Calculated properties

* HoReFe$_{11}$ (space group Imm2): GGA-PBE V/N 13 Å³/atom
* LiIr (space group P$\bar{6}$m2): GGA-PBE V/N 13 Å³/atom [experimental value: volume = 13.36 Å³/atom (diffraction)]
* Ge$_{2}$SiC (space group P$\bar{4}$m2), -2% (100) biaxial strain: PET-MAD-S 1.6 (machine-learned potential) V/N 16 Å³/atom
* Sc$_{2}$InAlO$_{6}$ (space group R3), +2% (0001) biaxial strain: GGA-PBE V/N 12 Å³/atom
* BiGaO$_{3}$ (space group R3c), -0.75% (0001) biaxial strain: GGA-PBEsol V/N 12 Å³/atom
* BaCa$_{2}$PAs (space group P4mm): PET-OMat-S+D3(BJ) (machine-learned potential) V/N 35 Å³/atom
* ScZnTlC$_{2}$ (space group P$\bar{4}$m2): MACE-MPA-0 (machine-learned potential) V/N 16 Å³/atom
* SbNbSe4 (space group Cmmm): MACE-MPA-0 (machine-learned potential) V/N 28 Å³/atom
* Na$_{6}$AsPO$_{8}$ (space group P23), pressure: 5 GPa: r²SCAN V/N 12 Å³/atom
* SnSiGe$_{2}$ (space group P3m1), +1.2% uniaxial strain parallel to [11$\bar{2}$0]: GFN1-xTB (tight binding) V/N 26 Å³/atom
* RuPtIr4Si6 (space group I-42m): LDA V/N 15 Å³/atom
* MoWO6 (space group P4mm): GGA-PBEsol V/N 14 Å³/atom